Simulation summary

Compound  Symmetry  System  Method  Remark  Result  experiment
Cd₄Zn₃Te₇  R3m  -  GGA-PBEsol  -  E_form -0.4 eV atom⁻¹  -
SrMgTiPt₂  I4̄m2  -  GGA-PBEsol  -  cell volume per atom 21 Å3/atom  -
ZnPt₂In  Pmm2  +1% (010) biaxial strain  r²SCAN  -  cell volume per atom 16 Å3/atom  -
IrRh₂  P3̄m1  -  vdW-DF2  -  average DOS within approximately ±0.2 eV of the Fermi level 1.483 states/eV per atom; average v_F 4.528 10⁵ m/s  -
BiSbSe₂Te  P2₁/m  -  BEEF-vdW  without LO-TO splitting  top zone-centre optical mode 179 1/cm  BiSbSe2Te (alloy, R-3m): highest zone-centre phonon 186.6 cm⁻¹ (5 K, Raman)
Li₂LaBiTe₄  P2/m  same cell size and shape as Li₂YBiTe₄  HISS+SOC  -  calculated band gap 1.3 eV  -
ordered Ge₀.₁₂₅Si₀.₈₇₅  Cm  -0.8% (001) biaxial strain  evGW0@r2SCAN  -  calculated band gap 1.1 eV  -
CrAu₈  I4/mmm  -  MACE-MPA-0 (machine-learned potential)  -  cell volume per atom 18 Å3/atom  -
Zr₂Pt₂GaSb  I4̄2d  uniaxially strained by +2.4% along [110]  r²SCAN  -  a 6.355 Å; c-axis length 12.45 Å; density ρ 10.10 g/cc; mean NN distance 2.681 Å; minimum first-shell distance around Pt 2.659 Å; maximum first-shell bond length around platinum 2.813 Å  -
PNO₂H₆  C2/m  -  mTASK  -  average DOS within approximately ±0.2 eV of the Fermi level 0.516 states/eV per atom  -
Ni₂AuAg  Fm3̄m  -  GAM  -  C12 101.7 GPa; C44 98.38 GPa; highest spin magnetic moment among all atomic sites 0.331 μB; Voigt-Reuss-Hill Poisson ratio ν_VRH 0.332  -
ZnInAlSe₂S₂  C2  -  MS1  -  E_form -0.8 eV atom⁻¹  -
TiNiCuAl  P6̄m2  -  r²SCAN  -  calculated band gap 0.0 eV  -
Hf2Zr2S3Se5  P3m1  +3% biaxial strain in the (0001) plane  r2SCAN+D3(BJ)  -  cell volume per atom 25 Å3/atom  -
Ag₂RhCu  P4mm  -  PET-OMat-S (machine-learned potential)  -  bulk elastic modulus 126 GPa  -
Cu3Au-type MnPt₃  -  +0.8% (110) biaxial strain  PBEsol+DMFT  -  largest local d moment surviving at long times in the paramagnet 3.978 μB; largest unscreened (instantaneous) d-shell local moment 4.082 μB  -
AgCu₂I₄  I4̄  -  GFN1-xTB (tight binding)  -  bulk elastic modulus 17 GPa  -
ScHfIrCu  F-43m  -  r²SCAN  -  E_form -0.7 eV atom⁻¹  -
Ta₄P₄TeSe₃  C2  -  HSE  -  calculated band gap 0.0 eV  -
YRh₂GaBC  Fmm2  -  HSE  -  calculated band gap 0.0 eV  -
Ba₃Mg₃AsN₂H₃  R3  -  r²SCAN  -  electron effective mass 0.52 m_0  -
Al₄AsS₃  I4/mmm  uniaxially strained by +3.6% along [001]  HSE  -  average DOS within approximately ±0.2 eV of the Fermi level 0.283 states/eV per atom; E_strained − E_unstrained 7.130 meV per atom; longitudinal stress in uniaxial tension (+) or compression (−) 3.207 GPa  -
ordered Zr₀.₂₅Ti₀.₇₅Te₂  R3̄m  uniaxially strained by -0.5% along [11̄00]  LDA  doubtful  average DOS within approximately ±0.4 eV of the Fermi level 0.491 states/eV per atom  -
GaY₂BP₄  Pm  -  r²SCAN  -  mean bond length between the Y site and its 4 nearest neighbours 2.819 Å  -